DFT results

Task: estimate the revTPSS result for Ta2V3Si (#194).
Answer: total magnetic moment per atom 0.0 Bohr magnetons per atom

Task: estimate the HSE06 result for NaSCN (Pnma).
Answer: calculated bandgap energy 5.4 eV

Task: estimate the r²SCAN result for the point defect F_i in TaNbC (#156).
Answer: binding energy of an extra fluorine atom to the host lattice 1.55 eV, volume change on inserting one F atom 8.7 Å3 and change in total cell magnetisation on addition of one fluorine atom 0.00 Bohr magnetons

Task: estimate the r²SCAN result for Gd7YGa8O24 (#8).
Answer: cell volume per atom 11 Å³ per atom

Q: What does the study of doping limits (r²SCAN, against HSE06's band edges) give for Rb2MgSnTe4 (#121)?
A: The n-type doping limit below the conduction band minimum is 0.165 eV.

Task: estimate the r²SCAN result for Sc5Ge3 (#193).
Answer: elongation of the Wulff shape 1, Wulff shape flatness 1.23, largest {hkl} Wulff area fraction 31 %, average surface energy of the equilibrium crystal shape 1.49 J m⁻², nanoparticle formation energy (size 5 nm) -0.685 eV atom⁻¹ and sphericity (Wulff construction) 0.96

Q: What does r²SCAN give for Ba8HfZr7O24 (#139)?
A: The volumetric mass density is 6.44 g/cm³, the formation energy with respect to competing phases is 0 meV/atom and the atomisation energy per atom is 6.87 eV atom⁻¹.

Task: estimate the r²SCAN result for Ni5Si2 (#123).
Answer: shear modulus 104 GPa and Young modulus 268 GPa

Task: estimate the r²SCAN result for ZrCu2P2 (0001) (#164).
Answer: specific surface energy 0.7 J m⁻²

Q: What does r²SCAN+U give for KTh2V3O12 (C2/c)?
A: The surface oxygen vacancy formation energy is 3.88 eV.

Q: What does r²SCAN give for GeSiS4 (#14) (remark: or more)?
A: The hole effective mass in the heaviest direction is 50 m₀.

Q: What does r²SCAN give for Rh2CrSn (I4/mmm)?
A: The volumetric mass density is 10.33 g/cm³, the formation energy with respect to competing phases is -95 meV/atom, the atomisation energy per atom is 4.82 eV atom⁻¹ and the total DOS at the Fermi energy is 0.53 per eV per atom.

Task: estimate the r²SCAN result for SrPbTi2O6 (Amm2).
Answer: volumetric mass density 6.52 g/cm³, formation energy with respect to competing phases 6 meV/atom and atomisation energy per atom 6.10 eV atom⁻¹

Q: What does r²SCANh give for Ca2BiO2(AsO4) (#36)?
A: The cell volume per atom is 15 Å³ per atom.
Measurements on it find a volume of 14.75 Å³/atom (diffraction).

Task: estimate the r²SCAN+rVV10 result for Pd3Pt4Al (I4/mmm).
Answer: cell volume per atom 15 Å³ per atom

Q: What does r²SCAN give for Ta11PdSi24 (20-1) (#5)?
A: The specific surface energy is 2.0 J m⁻².